DFT results

Calculations on Ti5B4C3 in R-3m, rhombohedral with r²SCAN yield a Drude plasma frequency calculated with r2SCAN of 3.29 eV, a ρ(300 K) for 8 nm × 8 nm wire from r2SCAN of 32.9 μΩ cm, a ρph(77 K) from Ziman's formula with r2SCAN of 0.32 μΩ cm, a Drude relaxation time at room temperature (r2SCAN) of 40.3 fs, a phonon-limited (1/ρ)(dρ/dT) at room temperature from r2SCAN of 0.550 % per K and a ρ_max/ρ_min over crystal directions in r2SCAN of 1.18.
With r2SCAN+rVV10, we obtain for KNa2CoV2O8 in P-3m1, trigonal a crystallographic density Dx of 3.63 g/cm³, a formation energy with respect to competing phases of 42 meV per atom and a cohesive energy (E_coh) of 5.17 eV/atom.
Calculations on U2Fe2C3 in C2/m, monoclinic with r²SCAN yield a bandwidth of hyperbolic dispersion of 0.00 eV, a CIELAB chroma of 7, a L* colour parameter of 78, a CIELAB a* of 0.00, a b* value of 7 and a solar-weighted absorptance of a planar surface of 42 %.
Calculations on antimony telluride iodide (SbTeI) in C2/m, monoclinic (temperature: 300) with r2SCAN+rVV10 yield a maximum directional lattice thermal conductivity at room temperature from the Boltzmann transport equation with r2SCAN of 2.17 W/mK, a r2SCAN-BTE orientationally averaged lattice thermal conductivity at room temperature in the isotopically pure limit of 1.15 W/mK, a relative weight of four-phonon processes in the scattering of heat-conducting phonons at room temperature (r2SCAN Boltzmann transport) of 13.7 %, a thermal-conductivity-weighted median phonon mean free path at room temperature from r2SCAN BTE calculations of 11.0 nm, a BTE-calculated LTC along the a axis at room temperature using r2SCAN of 0.47 W/mK and a κph(300 K) parallel to b from the Peierls–Boltzmann equation at the r²SCAN level of 2.17 W/mK.
With r2SCAN+U, we obtain for FeAsO4 in I41md a volume of 10 Å3/atom. In experiments on FeAsO4 (P21/c), the volume is 12.36 Å³/atom (diffraction).
With r2SCAN+rVV10, we obtain for K2Mg3Te4 in Pm, monoclinic (remark: without LO-TO splitting) a highest optical phonon frequency at Γ of 306 1/cm.
Calculations on the (110) facet of beryllium monoxide (BeO) in F-43m, cubic with r²SCAN yield a surface energy γ of 1.7 J/m².
Calculations on AlB2-type manganese diboride with phonons alone in PBEsol, with the spins held in order, at 300 K yield a phonon contribution to the electrical resistivity at room temperature of 27.09 μΩ cm and an electron mean free path due to electron-phonon scattering at room temperature of 9.4 nm. Measurements on MnB2 (P6/mmm) find a resistivity of 71 μΩ cm (293 K).
With r2SCAN+rVV10, we obtain for LiAgGa2Se4 (100) in I-4, tetragonal a surface energy γ of 0.7 J/m².
Calculations on Zr3Nb2Ir3 in P6_3/mcm, hexagonal with r²SCAN yield a bulk elastic modulus of 193 GPa.
Calculations on NaVO2 in R-3m, rhombohedral with r2SCAN+U yield a bulk elastic modulus of 127 GPa.
With Boltzmann equation in PET-MAD, on a structure that the potential relaxed and DFT didn't, we obtain for tribarium silicate (Ba3SiO5) in I4/mcm, tetragonal (temperature: 300) a relative coherence contribution to the lattice thermal conductivity at room temperature (BTE, machine-learned potential) of 21.47 %, a Γ_4ph/Γ_total of heat-carrying modes (300 K, BTE, ML potential) of 16.9 %, a Λ50 at room temperature (phonon BTE, MLIP) of 3.4 nm, a lattice thermal conductivity along the a axis at room temperature from the Boltzmann transport equation with a machine learning interatomic potential of 2.03 W/mK, a b-axis lattice thermal conductivity at room temperature (machine-learned interatomic potential, phonon BTE) of 2.03 W/mK and a lattice thermal conductivity along the c axis at room temperature (BTE, MLIP) of 1.71 W/mK.
With r2SCAN, of the electrons alone, at long wavelengths, we obtain for Ruddlesden-Popper Sr3Hf2O7 in Cmc2_1, orthorhombic a birefringence Δn of 0.014 and an optical index n of 1.968.
With r²SCAN, we obtain for LaAg6Cd5 in I4_1/a, tetragonal a bulk elastic modulus of 79 GPa.
With r²SCAN, we obtain for disodium hexafluorotitanate (Na2TiF6) in R3, rhombohedral a crystallographic density Dx of 2.66 g/cm³, a formation energy with respect to competing phases of 30 meV per atom and a cohesive energy (E_coh) of 4.78 eV/atom. When Na2TiF6 (hexagonal, P-3m1) is measured, the density is 2.78 g/cm³.
Calculations on Cu2Nb4O11 in P21 with r2SCAN+U yield a magnetic moment per atom of 0.0 μ_B/atom.
Calculations on AcCdPO in R-3m with r²SCAN yield a calculated band gap of 0.7 eV.
Calculations on NiMnO2F2 in P2/c with r2SCAN+U yield a crystallographic density Dx of 5.03 g/cm³ and a formation energy with respect to competing phases of 42 meV per atom.
With r²SCAN, we obtain for K3Ca2Mo2O8(AsO4) in C2/c a bulk elastic modulus of 45 GPa.
With r2SCAN+rVV10, we obtain for Ba2Zn2TiN4 in P4_2/mcm, tetragonal a volume of 16 Å3/atom.
Calculations on Pb2HfO6 in Pnnm, orthorhombic with HSE06 yield a calculated band gap of 1.7 eV.
Calculations on Na4Zn3V3O12Cl in R3c with r²SCAN yield an electronic dielectric permittivity εel (r2SCAN meta-GGA) of 3.03.
With a photodiode's simulation (drift-diffusion from r2SCAN and HSE06, with an input set by hand), we obtain for MgSnP2 in I-42d (wavelength: 470, thickness: 500, diameter: 20, bias: 1.2, gap: HSE06, bands: semilocal, shift: -0.47) (remark: with an input set by hand) a photodetector bandwidth of 46.79 GHz, a quantum efficiency at a wavelength of 470 nm of 100 %, a bandwidth-efficiency product (BEP) of 46.79 GHz and a photodiode saturation current density of 7826.2 A/cm².
With phonons at Γ and the response to a field (r2SCAN+U), we obtain for Ag3Cu5O4 in C2/m, monoclinic (temperature: 600, bands: hse06, carriers: electrons, doping: 19) an ε_static as supplied to AMSET of 8.6 and an effective polar optical phonon energy of 18 meV.
Calculations on LuCu6Ta7O22 in R-3 with r²SCAN yield a ΔHf of -2.5 eV/atom.
Calculations on ZrTiSi in P-62m, hexagonal with r²SCAN yield a volume of 18 Å3/atom.
With r²SCAN, we obtain for CsMgBi (110) in P2_13, cubic a surface energy γ of 0.3 J/m².
With r²SCAN, we obtain for Mg2CrH6 in C2/c, monoclinic a volume of 9 Å3/atom.
With r2SCANh, we obtain for CaCdTi2O6 in Pm, monoclinic a magnetic moment per atom of 0.0 μ_B/atom.
With GGA-PBEsol, we obtain for Sc2Cu3Zn8Al6 in R-3m a crystallographic density Dx of 5.71 g/cm³ and a density of states at the Fermi level of 0.21 per eV per atom.
With r²SCAN, we obtain for HfWRe2N6 (113) in C222_1, orthorhombic (remark: may be polar) a surface energy γ of 2.4 J/m².
With r²SCAN, we obtain for CaGaC3 in Pmmm, orthorhombic a volume of 14 Å3/atom.